Simulation summary

With DFT (PBE), we obtain for NiAs-type titanium monosulfide a volume per atom of 15 Å^3/atom. In experiments on it, the volume is 15.18 Å³/atom (diffraction).
Calculations on NiPtGeSi in Pm ((001)-plane biaxial strain: -1.5%) with DFT (PBE) yield a volume per atom of 14 Å^3/atom.
Calculations on wurtzite CdTe in P63mc (started as Cmc21) with PET-OMat-S (machine-learned potential) yield a volume per atom of 36 Å^3/atom. In the lab, CdTe (F-43m) shows a volume of 34.01 Å³/atom (diffraction).
With PET-OMat-S (machine-learned potential), we obtain for SnFe3Si in R3m a volume per atom of 14 Å^3/atom.
With DFT-LDA, we obtain for WMo5 in P4/mmm (-1.6% uniaxial strain along [001]) a volume per atom of 15 Å^3/atom.
Calculations on InAlN2 in P-4m2 with DFT (PBEsol) yield a volume per atom of 13 Å^3/atom.
With r2SCAN meta-GGA, we obtain for NaCl-type magnesium selenide a volume per atom of 20 Å^3/atom.
With PBE+U, we obtain for SnNiSbF7 in Cmcm a volume per atom of 15 Å^3/atom.
Calculations on Pd2Co5 in C2/m ((100)-plane biaxial strain: +1.5%) with DFT (PBEsol) yield a volume per atom of 12 Å^3/atom.
With PET-OMat-S (machine-learned potential), we obtain for Ni3IrGe2Si2 in Pm ((001)-plane biaxial strain: +2%) a volume per atom of 14 Å^3/atom.
Calculations on Sn2SiGeO8 in Pmmn with DFT (PBEsol) yield a volume per atom of 10 Å^3/atom.
With r2SCAN meta-GGA, we obtain for SiGe in Iba2 a volume per atom of 20 Å^3/atom.
Calculations on Zn2SSe in P3m1 ((0001)-plane biaxial strain: +1%) with PBE+D3(BJ) yield a volume per atom of 22 Å^3/atom.
Calculations on NbNBr in Cmmm with DFT (PBE) yield a volume per atom of 18 Å^3/atom.
With SevenNet-0 (machine-learned potential), we obtain for SnSi3O8 in Immm a volume per atom of 9 Å^3/atom.
Calculations on alpha-zinc phosphide with PET-OMat-S (machine-learned potential) yield a volume per atom of 19 Å^3/atom. When it is measured, the volume is 18.59 Å³/atom (diffraction).
With GFN1-xTB (tight binding), we obtain for SiSn in P6_3mc a volume per atom of 28 Å^3/atom.
With PET-OMAD-S (machine-learned potential), we obtain for Ta2ZrC3 in P2_1/m a volume per atom of 11 Å^3/atom.
With Stillinger-Weber (force field), we obtain for zinc-blende ZnSe in F-43m a volume per atom of 23 Å^3/atom. When it is measured, the volume is 22.55 Å³/atom (diffraction).
With r2SCAN meta-GGA, we obtain for ZrS in P63/mmc a volume per atom of 18 Å^3/atom. When ZrS (P4/nmm) is measured, the volume is 19.88 Å³/atom (diffraction).
With MACE-MPA-0+D3(BJ) (machine-learned potential), we obtain for Y4AsO4Cl in P2/m (-0.5% axial strain in the [010] direction) a volume per atom of 17 Å^3/atom.
With DFT (PBEsol), we obtain for ZnMgSe2 in P3m1 (ordered, space group P3m1, 38% unlike pairs) a volume per atom of 25 Å^3/atom.
With DFT (PBEsol), we obtain for Co2LaBaO6 in P4/mmm (NSP calculation) a volume per atom of 11 Å^3/atom.
Calculations on AlBN2 in R3m (+0.5% axial strain in the [0001] direction) with DFT-LDA yield a volume per atom of 8 Å^3/atom.
With DFT (PBEsol), we obtain for CuPt-ordered GaInSb2 ((0001)-plane biaxial strain: +1%) a volume per atom of 32 Å^3/atom.
With MACE-MPA-0 (machine-learned potential), we obtain for InPdCs in F-43m (at a pressure of 1.5 GPa) a volume per atom of 31 Å^3/atom.
With DFT (PBE), we obtain for cubic perovskite barium zirconate a volume per atom of 15 Å^3/atom. Measurements on it find a volume of 14.73 Å³/atom (diffraction).
Calculations on ZnCdO2 in P3m1 with DFT (PBE) yield a volume per atom of 15 Å^3/atom.
Calculations on Nb2LiRbO6 in R32 with MACE-MPA-0 (machine-learned potential) yield a volume per atom of 13 Å^3/atom.
With PBE+U, we obtain for ReEu2B2 in Pnma a volume per atom of 22 Å^3/atom.
With DFT (PBEsol), we obtain for FeCo2 in C2/m (+1.5% biaxial strain in the (001) plane) a volume per atom of 11 Å^3/atom.
With PBE+U, we obtain for ZnNi4VO8 in F-43m a volume per atom of 11 Å^3/atom.